DFT results

compound & space group & case & method & remark & result & expt. \\
\hline
Mo2W(0001) surface & P-3m1, trigonal & t_film = 5.4 Å & GGA-PBEsol & - & workfunction 4.01 eV & - \\
MoWGeSi3(110) surface & P4mm, tetragonal & t_film = 4.6 Å & GGA-PBEsol & - & E_surf 2.23 J m-2 & - \\
TiNbC2 & R-3m & (11-20) surface, 4.6 Å film & PET-OMAD-S (machine-learned potential) & - & E_surf 3.78 J m-2 & - \\
GeSi2N4 & Pm, monoclinic & neutral nitrogen-site vacancy (V_N) (site 7 of 8), calculated in a cell of 28 atoms & DFT-LDA & doubtful & total spin moment m_s of the cell 0.223 Bohr magnetons; largest local spin magnetic moment μ_spin 0.035 Bohr magnetons & - \\
InAl3Sb4 & Amm2 & neutral Al-on-In antisite, 32-atom cell, from the pure elements & PET-OMat-S (machine-learned potential) & - & defect formation energy -0.16 eV & - \\
wurtzite ZnSe(10-10) surface & - & t_film = 3.5 Å & PET-OMat-S (machine-learned potential) & - & E_surf 0.22 J m-2 & ZnSe (F-43m): surface energy 0.6 J/m² ((110) face, fracture energy, fracture experiments) \\
hcp Ag & P63/mmc & (0001) surface, 9.7 Å film & GGA-PBE & - & workfunction 4.46 eV & Ag (phase not stated): work function 4.6 eV (polycrystal, Richardson value with fitted prefactor, thermionic emission) \\
MnCdS2 & R3m, rhombohedral & - & GGA-PBE & not the ground state & lattice parameter a 4.092 Å; lattice constant c 19.91 Å; ρ 3.994 g cm⁻³; average nearest-neighbor distance 2.455 Å; shortest nearest-neighbor distance 2.402 Å & - \\
TiPtSe2Te2 & Pm & sheet, 1 layer & PET-MAD-S 1.6 (machine-learned potential) & doubtful: it includes the strain energy of another functional's geometry & ΔE_f -0.68 eV/atom & - \\
AlGa2NP2(100) surface & Imm2, orthorhombic & t_film = 7.2 Å & GGA-PBEsol & - & theoretical band gap 0.43 eV & - \\
Bi2O2Se & I4/mmm, tetragonal & - & HSE06@PBE & - & theoretical maximum gap around the Fermi energy 1.059 eV; theoretical E_gap (HOMO-LUMO) 1.059 eV & - \\
Mo4Se3Te5 & P3m1, trigonal & indium-for-molybdenum substitution (In_Mo) (site 1 of 4), 1/12 substitution & DFT-LDA & - & theoretical E_gap (HOMO-LUMO) 0.000 eV & - \\
Cd2SeTe(11-20) surface & P3m1, trigonal & t_film = 4.4 Å & GGA-PBE & doubtful: it includes the strain energy of another functional's geometry & E_surf 0.15 J m-2 & - \\
SnGe2SiO8 & C2, monoclinic & - & GGA-PBEsol & - & electron effective mass 0.61 m0 & - \\
CdSb2 & Pna21, orthorhombic & - & GGA-PBE & - & V/N 37.2 Å^3/atom & - \\
Ti4N4Cl3Br & Fmm2 & - & PBE+D3(BJ) & doubtful & hole effective mass (harmonic mean over directions) 0.297 m0 & - \\
2H-AlP(11-20) surface & - & t_film = 7.8 Å & GGA-PBE & - & theoretical minimum direct band gap 1.940 eV & bulk AlP (F-43m): smallest direct gap 3.62 eV \\
rock-salt LiI(110) surface & - & t_film = 8.4 Å & LAK & - & ionization energy 6.13 eV & LiI (Fm-3m): ionisation energy 7.3 eV (photoemission threshold) \\
Mg2SSe & R3m & (11-20) surface, 4.1 Å film & HSE06@PBE & - & theoretical minimum direct band gap 4.311 eV & - \\
alpha-GeS & - & two-dimensional structure, 2-layer slab & r2SCAN+rVV10 & - & electron affinity (EA) 3.46 eV & GeS (Pnma): electron affinity 4.11 eV (photoemission ionisation energy minus band gap) \\
B1 RbF(001) surface & - & t_film = 8.6 Å & GGA-PBE & - & E_surf 0.15 J m-2 & - \\
Cd5S2SeTe2 & Cm, monoclinic & iodine-for-sulfur substitution (I_S) (site 2 of 2), 1/6 substitution & PET-OMat-S (machine-learned potential) & - & ΔE_sub 0.33 eV & - \\
Ca2N & R-3m, rhombohedral & - & WC & - & DOS within ~0.2 eV of E_F 0.295 states/eV per atom; mean Fermi velocity ⟨v_F⟩ 4.652 10⁵ m/s & - \\
Sn2Ni3Cu(001) surface & Immm, orthorhombic & t_film = 19.1 Å & GGA-PBE & - & E_surf 0.79 J m-2 & - \\